Formula & Space group & System & observed & Theory & Remark & Result \\
\hline
cubic Ag2O & - & biaxial ε∥ = -0.5%, (001) plane & - & PBEsol & - & energy relative to the unstrained cell -0.007 meV/atom; mean in-plane stress, positive in tension -0.011 GPa \\
GaAl3N4 (gallium aluminum nitride) & Cm, monoclinic & biaxial ε∥ = +1%, (001) plane & - & PBE+D3 & - & hole mass (harmonic mean over directions) 0.687 m_e; energy relative to the unstrained cell 2.456 meV/atom; mean in-plane stress, positive in tension 3.651 GPa \\
Li8ZrO6 & R-3 & - & - & PET-OMat-S+D3(BJ) (machine-learned potential) & without LO-TO splitting & highest zone-center phonon frequency 696 cm-1 \\
Mo2S3Se & Pmm2 & +1.2% biaxial strain in the (010) plane & - & GFN1-xTB (tight binding) & doubtful: it relaxed to a cell whose proportions differ from the given one's by over 8% & mean electron effective mass 0.80 m_e \\
LiCaBi intermetallic & F-43m, cubic & - & - & HSE06@PBE & - & calculated smallest direct gap 2.251 eV \\
cotunnite HfO2 & - & - & - & PBEsol & - & hole mass (harmonic mean over directions) 0.999 m_e \\
Ni4AgCuSn2 & R-3m & +1.5% biaxial strain in the (10-10) plane & - & MACE-MPA-0 (machine-learned potential) & - & energy relative to the unstrained cell 2.522 meV/atom; mean in-plane stress, positive in tension 1.974 GPa \\
RuIrNiSi6 (ruthenium iridium nickel silicide) & P3m1, trigonal & - & - & PBE & - & density 6.498 g/cm³; mean distance to the nearest neighbour 2.408 Å; lattice constant a 3.948 Å; lattice constant c 9.851 Å; mean distance from the Ir site to its 8 nearest neighbours 2.465 Å \\
Zn3SnTe4 (zinc tin telluride) & P4/mmm, tetragonal & - & - & PBE & - & formation energy -0.17 eV/atom \\
MgCdSSe & R3m, rhombohedral & - & - & PBEsol & - & volume 20.3 Å³/atom \\
B2PN & P-4m2 & - & - & PBE & - & elastic constant C13 108.0 GPa; elastic constant C33 491.3 GPa; elastic constant C44 237.4 GPa \\
La2ScAlS6 (lanthanum scandium aluminum sulfide) & P4/mmm, tetragonal & - & - & WC & - & calculated band gap 0.95 eV \\
FeCoZnSi (iron cobalt zinc silicide) & F-43m, cubic & under 3 GPa & - & PBE & - & volume 11.9 Å³/atom \\
Ga2ScN3 (gallium scandium nitride) & P63mc, hexagonal & - & - & HSE06 & - & calculated smallest direct gap 3.237 eV \\
PtPdSi2 & Pmn21 & +2.4% uniaxial strain along [100], other dimensions held & - & PBEsol & - & density of states within about 0.2 eV of the Fermi level 0.234 states/eV per atom; energy relative to the unstrained cell 6.058 meV/atom; uniaxial stress, positive in tension 5.339 GPa \\
Ga2AlC2 (gallium aluminum carbide) & I4/mmm, tetragonal & - & - & MACE-MPA-0 (machine-learned potential) & doubtful: it relaxed to a cell whose proportions differ from the given one's by over 8% & shear modulus (Hill average) 19.51 GPa; Young's modulus (Hill average) 55.36 GPa; elastic constant C11 208.5 GPa; elastic constant C12 16.26 GPa; elastic constant C13 93.09 GPa; elastic constant C33 225.7 GPa \\
Pb6SSe3Te2 & Pm & +3% uniaxial strain along [001], other dimensions held & - & PBEsol & - & energy relative to the unstrained cell 5.737 meV/atom; uniaxial stress, positive in tension 2.063 GPa \\
CsRbSnF6 (cesium rubidium tin fluoride) & P3m1, trigonal & biaxial ε∥ = +1%, (10-10) plane & - & GLLB-SC & - & mean electron effective mass 0.88 m_e \\
CsAuSe (cesium gold selenide) & Cmcm, orthorhombic & +3.6% [100] uniaxial strain & unstrained CsAuSe (Cmcm): volume = 35.34 Å³/atom (diffraction) & r2SCAN+D3(BJ) & - & volume 36.7 Å³/atom \\
BN & Fmm2, orthorhombic & - & - & GFN1-xTB (tight binding) & - & mean electron effective mass 0.95 m_e \\
MgInAlO4 (magnesium indium aluminum oxide) & Imma, orthorhombic & -2% [001] uniaxial strain & - & PBEsol & - & volume 11.1 Å³/atom \\
Fe2CoNi & R-3m & - & - & vdW-DF-cx & doubtful: it includes the strain energy of another functional's geometry & formation energy 0.05 eV/atom \\
InSb3S6 & - & atomically thin sheet & - & PBEsol & - & mean distance to the nearest neighbour 2.621 Å; height between the outermost atoms 6.355 Å; lattice constant a 3.837 Å; lattice constant b 6.710 Å; mean distance from the S site to its first shell of neighbours 2.735 Å \\
AuAlMn2O6 & Pmm2 & at 5 GPa & - & PBEsol & - & density of states within about 0.2 eV of the Fermi level 0.390 states/eV per atom; spin polarisation near the Fermi level 78.81 %; largest spin moment on one atom 3.133 μB \\